DFT results

[r2SCAN] Ta2VC3 (Immm): density of states within about 0.2 eV of the Fermi level = 0.420 states/eV per atom
[AM05] Al13Os4 (P-1), neutral Os-on-Al antisite (site 5 of 7), 34-atom cell: density of states within about 0.4 eV of the Fermi level = 0.263 states/eV per atom
[r2SCAN] monoclinic copper germanium sulfide, (010) surface plane, 11.1 Å thick film: ionization potential = 5.2 eV
[rev-vdW-DF2] ordered MoS₀.₅Se₀.₇₅Te₀.₇₅ (Pm, no. 6): lattice constant a = 5.977 Å, lattice constant b = 3.333 Å, lattice constant c = 13.15 Å, density = 6.774 g/cm³, mean distance to the nearest neighbour = 2.570 Å, β of the conventional cell = 92.20 °
[PBE] 1T-hafnium diselenide (P3̄m1, no. 164), 2D form, layer count 2: ionization potential = 5.7 eV
[r2SCAN] ordered Mg₀.₂₅Zn₀.₇₅O (Cm, no. 8), (010) surface plane, 8.1 Å thick film: computed smallest direct gap = 2.181 eV [experimental value: Mg0.25Zn0.75O (alloy, wurtzite, P63mc): band gap = 3.8 eV (film, 300 K, optical absorption)]
[PBEsol] NbTi₂N₃ (I4/mmm, no. 139), (001) surface plane, 19.2 Å thick film (remark: doubtful): work function = 3.2 eV
[PBEsol] TaWO4 (Cmmm), (100) surface, 14.0 Å film: surface energy = 1.5 J/m²